DFT results

compound, symmetry, case, functional, remark, highest zone-center phonon frequency [cm⁻¹], observed
ScAlP₂, P3m1, -, PET-OMat-S (machine-learned potential), without LO-TO splitting, 377, -
cubic diamond (C), -, -, DFT (PBE), without LO-TO splitting, 1291, "highest zone-centre phonon 1332 cm⁻¹ (diamond, single crystal, T2g, Raman)"
SrEuCuO₄, I4mm, -, MACE-MPA-0 (machine-learned potential), without LO-TO splitting, 553, -
Al₂SeS, -, "two-dimensional crystal, +2% biaxial strain in its plane", DFT-LDA, without LO-TO splitting, 469, -
MgCo₃Ni₃Sn₆, Cmm2, -, PET-OMat-S (machine-learned potential), without LO-TO splitting, 258, -
rock-salt ZnTe, Fm-3m, on the lattice of MnTe, DFT (PBEsol), without LO-TO splitting, 101, "unstrained ZnTe (zinc blende, F-43m): highest zone-centre phonon 177 cm⁻¹ (single crystal, 300 K, off-resonance Raman)"
CrGeO₃, R-3, -, MACE-MPA-0 (machine-learned potential), doubtful: it relaxed to a cell whose proportions differ from the given one's by over 8%; without LO-TO splitting, 518, -
YPdCd, F-43m, -, PET-MAD-S 1.6 (machine-learned potential), without LO-TO splitting, 145, -
MoS₂, -, two-dimensional crystal, MACE-MPA-0+D3(BJ) (machine-learned potential), without LO-TO splitting, 460, -
Co₂Ni₅, Immm, -, PET-OMat-S (machine-learned potential), without LO-TO splitting, 277, -
MgScGaO₄, R3m, -, DFT (PBEsol), without LO-TO splitting, 662, -
Sn₃Si₂Ge₅, R3m, -, GFN1-xTB (tight binding), without LO-TO splitting, 380, -